Calculated properties

## Sc5CoGa4 in P4/mmm, -3% biaxial strain in the (001) plane, other dimensions held
MS-PBEl results
DOS near E_F (about ±0.2 eV): 0.352 states/eV per atom
electron spin polarization in an energy window around E_F: 14.55 %
largest local magnetic moment (spin contribution): 1.195 μ_B

## Fe5Co5PtNi in Imm2
EAM (force field) results
G_H: 70.14 GPa
E_Hill: 188.4 GPa
isotropic Poisson ratio (VRH): 0.343
longitudinal acoustic velocity (polycrystalline average): 5.401 km/s
speed of sound (shear waves, polycrystal): 2.639 km/s
Debye temperature from elastic wave velocities: 392.4 K

## SrMg2Sb2O8 in R-3
MACE-MPA-0 (machine-learned potential) results
elastic modulus C44: 19.19 GPa
isotropic Poisson ratio (VRH): 0.253
longitudinal acoustic velocity (polycrystalline average): 3.954 km/s
speed of sound (shear waves, polycrystal): 2.274 km/s
Debye temperature from elastic wave velocities: 311.8 K

## Al2BN2Sb in P3m1
MN15-L results
remark: doubtful: the run may have ended in a false, metastable or unconverged electronic or spin state
DOS near E_F (about ±0.4 eV): 0.156 states/eV per atom

## ordered GeSe0.25Te0.75 in Pm, -0.8% uniaxial strain along [100]
DFT (LDA) results
energy difference ΔE with respect to the unstrained lattice: 0.386 meV atom⁻¹
uniaxial stress σ (positive in tension): -0.504 GPa

## Ni6Cu2Zn in Fmmm
DFT-PBEsol results
bulk modulus B: 201 GPa

## ordered Mg0.75Hg0.25S in P-43m
DFT-PBEsol results
bulk modulus B: 58 GPa

## Ag2CaSiS4 in Pmn21, +3% biaxial strain in the (001) plane
B3LYP results
calculated lowest direct band-gap energy E_dir: 3.510 eV
median photon energy hν for optical transitions: 7.439 eV

## Zr8Ir5RhFe2 in Cm
HISS results
calculated band gap: 0.0 eV

## La2Al in Pnma
PET-OMat-S (machine-learned potential) results
bulk modulus B: 39 GPa

## Nb4C5 in I4/m, on the lattice of Nb4N5
DFT-PBEsol results
DOS near E_F (about ±0.2 eV): 0.406 states/eV per atom

## Hg2MgO3 in Cmc21
DFT-PBEsol results
volume: 15 Å³/atom

## AlBN2 in P21/m
rev-vdW-DF2 results
volume: 11 Å³/atom

## CoPt2Zn in P4mm
AM05+SOC results
net magnetic moment μ: 0.5 μB per atom

## SrCaIrAuIn4 in P1
HSE12 results
DOS near E_F (about ±0.4 eV): 0.356 states/eV per atom

## H2TaNbO6 in R3
DFT-PBEsol results
hole eff. mass (directional harmonic avg.): 0.912 m_0

## ZrGeO4 in P4/nbm
hybrid DFT (HSE06) results
calculated band gap: 5.4 eV

## Ti3SiO in Pm-3m
PBEsol+DMFT results
maximum long-time d-shell magnetic moment in the paramagnetic phase: 0.359 μ_B
maximum instantaneous local moment of a d shell: 1.637 μ_B
mass enhancement factor: 1.381

## Ga5NPAs3 in Cm, at 2 GPa
GFN1-xTB (tight binding) results
volume: 20 Å³/atom

## TaWMo2C4 in P3m1, -1% biaxial strain in the (0001) plane
DFT-PBEsol results
volume: 10 Å³/atom

## In2Al5P5Sb2 in R3m, -3% uniaxial strain along [11-20]
DFT (r2SCAN) results
volume: 24 Å³/atom

## C4H20B4Br2N2O6 in P-1, at 3 GPa
rev-vdW-DF2 results
calculated lowest direct band-gap energy E_dir: 3.708 eV

## ZrRuSi in P4/nmm
DFT-PBEsol results
volume: 17 Å³/atom
experiment: ZrRuSi (P-62m): volume 15.78 Å³/atom (diffraction)

## Ta5VPt2 in P-4m2
MACE-MPA-0 (machine-learned potential) results
elastic modulus C44: 94.79 GPa
isotropic Poisson ratio (VRH): 0.330
longitudinal acoustic velocity (polycrystalline average): 5.039 km/s
speed of sound (shear waves, polycrystal): 2.539 km/s
Debye temperature from elastic wave velocities: 331.3 K